## ε-iron monosilicide
r2SCAN results
remark: without LO-TO splitting
highest zone-center phonon frequency: 486 cm⁻¹
expt.: highest zone-centre phonon 436 cm⁻¹ (cubic B20, Raman scattering)